First-principles data

Ca2CuO3 (Immm, No. 71), under uniaxial strain of +1% in the [001] direction by PET-MAD-S 1.6 (machine-learned potential) (remark: without LO-TO splitting) => highest phonon wavenumber at q = 0 (without LO–TO splitting) 667 cm⁻¹; vs expt.: unstrained Ca2CuO3 (Immm): highest zone-centre phonon 670 cm⁻¹ (powder, FTIR transmission)
ZrTiSi2 (Pmc21) by PET-OMat-S (machine-learned potential) => heat of formation -0.82 eV per atom
PtSSnTe3 (P3m1, No. 156) by r2SCAN+D3(BJ) (remark: without LO-TO splitting) => highest phonon wavenumber at q = 0 (without LO–TO splitting) 249 cm⁻¹
MoN2Zn (P6_3/mmc, No. 194), +1.5% (10-10) biaxial strain by r2SCAN => lowest ω_opt(Γ) (< 0 if imaginary) 54.69 cm⁻¹